First-principles data

Calculations on Al2N4ScY [Pmm2, no. 25] (-1.5% uniaxial strain along [100]) with DFT (PBE) yield a calculated band gap of 0.77 eV.
Calculations on BiHf2LiO6 [C2/m, no. 12] (-0.8% biaxial strain in the (001) plane) with DFT (PBE) yield a longest distance from Hf to its first shell of neighbours of 2.093 Å and a strain normal to the (001) plane of 0.737 %.
Calculations on CoFO4S [C2/c, no. 15] with r2SCAN meta-GGA yield a largest spin moment on one atom of 3.110 μB.
Calculations on Mo2S2SeTe [P3m1, no. 156] (-2.4% biaxial strain in the (0001) plane) with PET-OMat-S+D3(BJ) (machine-learned potential) yield an energy relative to the unstrained cell of 16.48 meV/atom and a mean in-plane stress, positive in tension of -5.747 GPa.
Calculations on Ga3InO6 [Cm, no. 8] (+1.5% uniaxial strain along [010]) with HSE06@PBE yield a calculated smallest direct gap of 3.231 eV. In experiments on In0.5Ga1.5O3 (alloy, monoclinic beta-Ga2O3 type (dominant), C2/m), the band gap is 4.55 eV (film).
Calculations on CuAlC2O6 [R-3] (-1.5% biaxial strain in the (0001) plane) with MACE-MPA-0 (machine-learned potential) yield a volume of 9.6 Å³ per atom.
Calculations on GaLa2NiSb4 [P-4m2, no. 115] with PET-OMat-S (machine-learned potential) yield a volume of 25.5 Å³ per atom.
Calculations on Hf2O8TiZr [P-42m, no. 111] (-0.75% biaxial strain in the (001) plane) with PET-OMat-S (machine-learned potential) yield a lowest optical phonon at the zone centre (negative if imaginary) of 90.16 cm⁻¹.
With DFT (PBEsol), we obtain for CoFeMnSn [F-43m, no. 216] (-2.25% uniaxial strain along [110]) a net moment of 1.03 μB per atom. In the lab, unstrained CoFeMnSn (F-43m) shows a saturation moment per atom of 1.025 μB (5 K, SQUID-VSM magnetometry).
Calculations on AsTa [I4_1md, no. 109] (-1.5% biaxial strain in the (110) plane) with DFT (PBEsol) yield a calculated band gap of 0.00 eV.
With DFT (PBEsol), we obtain for α-rhombohedral B (-0.75% uniaxial strain along [1-100]) a lowest optical phonon at the zone centre (negative if imaginary) of 488.4 cm⁻¹.
With DFT (PBE), we obtain for δ′-NTi2 (+2% biaxial strain in the (100) plane) a density of states within about 0.2 eV of the Fermi level of 0.410 states/eV per atom.